First-principles data

PBE+D3(BJ) run on cubic cadmium sulphide (F4̄3m) finished: lattice constant a = 5.861 Å, density = 4.766 g/cm³, mean distance to the nearest neighbour = 2.538 Å, shortest distance from Cd to another atom = 2.538 Å [experimental value: a = 5.832 Å (X-ray diffraction), density = 4.82 g/cm³ (cubic)]
DFT (PBEsol) run on Co₉WTaTi (P3m1) finished: density of states within about 0.4 eV of the Fermi level = 1.070 states/eV per atom
DFT (PBEsol) run on Si8C7Ge (Pm) finished: density of states within about 0.4 eV of the Fermi level = 0.073 states/eV per atom
MACE-MPA-0 (machine-learned potential) run on SnC (tin carbide) (R3m) (remark: without LO-TO splitting) finished: top optical phonon = 507 cm⁻¹
DFT (PBE) run on K3Ca3CoSb4 (P63mc) finished: lattice constant a = 10.53 Å, lattice constant c = 7.636 Å
DFT (PBE) run on GaSb2 (Pa-3) (remark: doubtful) finished: density of states within about 0.4 eV of the Fermi level = 0.608 states/eV per atom
PET-OMat-S (machine-learned potential) run on FePd (C2/m) (remark: without LO-TO splitting) finished: top optical phonon = 271 cm⁻¹
WC run on Sn₂ZrHfO₈ (C2/m) finished: computed smallest direct gap = 1.804 eV
DFT (PBE) run on Al₂FeF₉ (P3̄m1), under biaxial strain of -2% in the (0001) plane finished: largest spin moment on one atom = 4.186 μB, mean in-plane stress, positive in tension = -3.293 GPa
WC run on VTiBa₂S₆ (P3̄m1) (remark: doubtful: it includes the strain energy of another functional's geometry) finished: energy of formation = -1.75 eV per atom
DFT (PBEsol) run on WTiGe₂Si₂ (C2) finished: volume = 14.4 Å³ per atom
HSE06@PBE run on alpha-cesium lead bromide finished: computed smallest direct gap = 2.118 eV
r2SCAN+D3(BJ) run on Sn₂S₃Se (P3̄m1) finished: energy of formation = -0.23 eV per atom
AM05 run on V₁₀Ge₃Si₃ (P6̄2m) (remark: doubtful: it includes the strain energy of another functional's geometry) finished: energy of formation = -0.50 eV per atom
DFT (r2SCAN) run on MoB (I41/amd), +3% biaxial strain in the (100) plane, other dimensions held finished: density of states within about 0.2 eV of the Fermi level = 0.354 states/eV per atom, energy relative to the unstrained cell = 41.34 meV/atom, mean in-plane stress, positive in tension = 20.00 GPa
optB88-vdW run on In₃Al₅P₂As₂Sb₄ (Cm) finished: computed band gap = 0.50 eV
DFT (PBEsol) run on InGaZnO₄ (IGZO) (R3m), under biaxial strain of +2% in the (0001) plane finished: energy relative to the unstrained cell = 7.304 meV/atom, mean in-plane stress, positive in tension = 4.828 GPa
PET-OMat-S+D3(BJ) (machine-learned potential) run on HfSnSSe3 (P3m1) finished: energy of formation = -0.89 eV per atom
DFT (PBEsol) run on Al₂GaInN₄ (Pm), under biaxial strain of -2.4% in the (010) plane finished: volume = 11.5 Å³ per atom
TPSS run on Ni₂Pt (I4/mmm) finished: density of states within about 0.2 eV of the Fermi level = 1.403 states/eV per atom, mean Fermi velocity = 3.025 10⁵ m/s, spin polarisation near the Fermi level = -69.55 %, largest spin moment on one atom = 0.728 μB
HSE06@PBE run on Mg2Zn2S3Se (P3m1), on the lattice of Cd2Zn2S3Se finished: computed band gap = 2.79 eV
DFT (PBE) run on Ge₅Si₉ (R3m), +3% (101̄0) biaxial strain, out-of-plane dimension fixed finished: energy relative to the unstrained cell = 22.21 meV/atom, mean in-plane stress, positive in tension = 5.147 GPa
PET-MAD-S 1.6 (machine-learned potential) run on TiGeSe₄ (P2/m) (remark: doubtful: it includes the strain energy of another functional's geometry) finished: energy of formation = -0.68 eV per atom
DFT (r2SCAN) run on CoCuSn2 (P-3m1) finished: density of states within about 0.2 eV of the Fermi level = 0.598 states/eV per atom, mean Fermi velocity = 5.795 10⁵ m/s